Computed values

Nb$_{4}$NiP in P4/mcc / r2SCAN+rVV10 / mean atomic volume: 15.5 Å³/atom
Cs3VTe4 in P213 / r2SCAN+rVV10 / mean atomic volume: 44.9 Å³/atom
HoCu3CrTi3O12 in R-3 / r2SCAN+U / mean atomic volume: 10.0 Å³/atom
zircon-type TaBO$_{4}$ / r2SCANh / mean atomic volume: 8.8 Å³/atom [experimental value: volume = 8.82 Å³/atom (diffraction)]
Pd$_{2}$Pb$_{4}$Bi$_{5}$ in I4/mmm / optB86b-vdW / mean atomic volume: 27.5 Å³/atom
Co$_{3}$RhO$_{6}$ in R3 / DFT-r2SCAN / mean atomic volume: 8.9 Å³/atom
Tl$_{2}$Mo$_{4}$O$_{13}$ in P31c / r2SCAN+U / mean atomic volume: 17.5 Å³/atom
CsCuTe$_{2}$S$_{2}$ in P2$_{1}$2$_{1}$2$_{1}$ / DFT-r2SCAN / mean atomic volume: 32.2 Å³/atom
δ-WN in P-6m2 / DFT-r2SCAN / mean atomic volume: 10.2 Å³/atom [experimental value: volume = 10.23 Å³/atom (diffraction)]
Li$_{5}$C$_{16}$F$_{3}$ in P321 / DFT-r2SCAN / mean atomic volume: 8.9 Å³/atom
ScSbO4 in Pmmm / DFT-r2SCAN / mean atomic volume: 12.0 Å³/atom
TlLaHg$_{6}$Ti$_{8}$O$_{24}$ in Pm$\bar{3}$ / r2SCAN+rVV10 / mean atomic volume: 11.5 Å³/atom
Li8Ag4BiSb3 in P-43m / r2SCAN+rVV10 / mean atomic volume: 18.2 Å³/atom
InSiSe$_{3}$ in C2/m / r2SCAN+rVV10 / mean atomic volume: 32.9 Å³/atom
PbTiO$_{3}$ in Pbam / r2SCANh / mean atomic volume: 12.2 Å³/atom [experimental value: PbTiO3 (P4mm): volume = 12.66 Å³/atom (90 K, diffraction)]
Re$_{4}$Os$_{2}$Ir in P2$_{1}$/m / DFT-r2SCAN / mean atomic volume: 14.4 Å³/atom
tetragonal TlInSe$_{2}$ in I4/mcm / r2SCAN+rVV10 / mean atomic volume: 27.9 Å³/atom [experimental value: volume = 27.90 Å³/atom (diffraction)]
SrZn4Ge in P-6m2 / DFT-r2SCAN / mean atomic volume: 19.0 Å³/atom
Ca$_{2}$Al$_{2}$O$_{5}$ in P$\bar{3}$m1 / DFT-r2SCAN / mean atomic volume: 11.8 Å³/atom
AgMg2AlTe4 in I-4 / DFT-HSE06 / mean atomic volume: 32.3 Å³/atom
RuO$_{2}$H in P2$_{1}$, spin-unpolarized / DFT-r2SCAN / mean atomic volume: 8.2 Å³/atom
CsCdTe$_{2}$ in P2$_{1}$/c / r2SCAN+rVV10 / mean atomic volume: 39.4 Å³/atom
Cu$_{3}$GaAl$_{2}$O$_{6}$ in P$\bar{3}$m1 / DFT-r2SCAN / mean atomic volume: 10.2 Å³/atom
Ag in Pnnm / DFT-PBEsol / mean atomic volume: 16.8 Å³/atom [experimental value: Ag (Fm-3m): volume = 17.05 Å³/atom (293 K, diffraction)]
Y$_{2}$GaAl$_{5}$ in P4/mmm / DFT-PBEsol / mean atomic volume: 18.7 Å³/atom
NaBi$_{2}$ in Cmcm, spin-unpolarized / r2SCAN+rVV10 / mean atomic volume: 29.3 Å³/atom
NaIrO$_{2}$ in R$\bar{3}$m / DFT-r2SCAN / mean atomic volume: 11.1 Å³/atom
Na2InAlSn4 in Cc / r2SCAN+rVV10 / mean atomic volume: 28.5 Å³/atom
MgAl2Ti3O10 in Cm / DFT-r2SCAN / mean atomic volume: 10.8 Å³/atom
L12 TaIr$_{3}$ / DFT-r2SCAN / mean atomic volume: 14.8 Å³/atom [experimental value: volume = 14.70 Å³/atom (diffraction)]
InSnTaO$_{6}$ in P4$_{2}$nm / DFT-r2SCAN / mean atomic volume: 12.2 Å³/atom
SnGeSe$_{2}$ in R3m / DFT-r2SCAN / mean atomic volume: 25.9 Å³/atom